Simulation summary

vdW-DF3-opt2 run on TaNbO2I6 [Cm] finished: atomic volume = 31 Å^3/atom
r²SCAN run on monoclinic Ga₂BNP₂ [Cm] finished: atomic volume = 14 Å^3/atom
r²SCAN run on monoclinic ordered Ga₀.₅Al₀.₅N [Cm] finished: atomic volume = 11 Å^3/atom
r²SCAN run on tetragonal BaIrCoB₂ [I4̄m2] finished: atomic volume = 16 Å^3/atom
OFR2 run on tetragonal Rh₂PtInB [P4/mmm] finished: atomic volume = 14 Å^3/atom
r²SCAN run on GaB2 [P6/mmm] finished: atomic volume = 9 Å^3/atom
SOGGA run on cubic ordered Hf₀.₂₅Zr₀.₇₅N [Pm3̄m] finished: atomic volume = 12 Å^3/atom
BEEF-vdW run on rhombohedral BaZn [R3̄m] finished: atomic volume = 41 Å^3/atom
PET-OMAD-S (machine-learned potential) run on BaCu4As2 [Cmmm], -1.2% biaxial strain in the (100) plane finished: atomic volume = 18 Å^3/atom [observed: unstrained BaCu4As2 (R-3m): volume 18.09 Å³/atom (diffraction)]
HSE06+D3(BJ) run on 1T-niobium ditelluride finished: atomic volume = 24 Å^3/atom [observed: NbTe2 (C2/m): volume 26.20 Å³/atom (diffraction)]
LDA run on tetragonal Y₃Ir₂Cu [P4/mmm] finished: atomic volume = 19 Å^3/atom
r²SCAN run on rhombohedral Cd₃Hg₂Se₂Te₃ [R3m] finished: atomic volume = 33 Å^3/atom
r²SCAN+D3(BJ) run on hexagonal aluminum monosulfide (AlS) [P6₃/mmc], at p = 6 GPa finished: atomic volume = 19 Å^3/atom
r²SCAN run on cubic K₂TiTeO₆ [Fm3̄m] finished: atomic volume = 12 Å^3/atom
optB88-vdW run on Nb3Rh [Pm-3n], +1% uniaxial strain along [110] finished: atomic volume = 17 Å^3/atom [observed: unstrained Nb3Rh (Pm-3n): volume 16.73 Å³/atom (diffraction)]
SCAN run on tetragonal TiPtAl₅ [P4/mmm] finished: atomic volume = 16 Å^3/atom